Simulation summary

| Formula | Symmetry | expt. | Theory | Cell volume per atom [Å^3/atom] |
|---|---|---|---|---|
| SeSn | P2$_{1}$/m | SeSn (Fm-3m): volume 27.27 Å³/atom (diffraction) | rVV10 | 28.5 |
| KN3 | R-3m | KN3 (I4/mcm): volume 16.62 Å³/atom (diffraction) | DFT (PBEsol) | 19.8 |
| MoO$_{6}$V$_{2}$ | P4$_{2}$/mnm | - | DFT (PBEsol) | 9.9 |
| InLiSe$_{2}$ | R$\bar{3}$m | - | PBEsol+D3 | 20.8 |
| HfZr3Ir4Ni4 | Cm | - | r2SCAN+rVV10 | 15.6 |
| ordered AlGaS$_{0.5}$Te$_{2.5}$ | P1 | - | PET-OMAD-S (machine-learned potential) | 29.2 |
| Zn5Te3Se2 | C2 | - | Stillinger-Weber (force field) | 26.1 |
| Zn7S3Te4 | Imm2 | - | Stillinger-Weber (force field) | 24.7 |
| Mn$_{2}$Ni$_{9}$Pt | P$\bar{3}$m1 | - | DFT (PBEsol) | 11.1 |
| ordered Al$_{0.75}$In$_{1.25}$O$_{3}$ | Imm2 | - | DFT (PBEsol) | 11.7 |
| As$_{2}$Ge$_{2}$Sr | R$\bar{3}$m | - | DFT-LDA | 22.6 |
| ordered Zr$_{0.625}$Ti$_{0.375}$Se | Cm | - | PET-MAD-S 1.6 (machine-learned potential) | 19.6 |
| Cd$_{3}$MgTe$_{6}$Zn$_{2}$ | Cm | - | r2SCAN meta-GGA | 32.7 |
| Sc2VAsO8 | I-4m2 | - | mBEEF | 11.9 |
| Sc5ZrRh6 | Cmmm | - | PET-OMAD-S (machine-learned potential) | 16.4 |
| Pb$_{2}$SrTe$_{3}$ | C2/m | - | DFT (PBEsol) | 34.5 |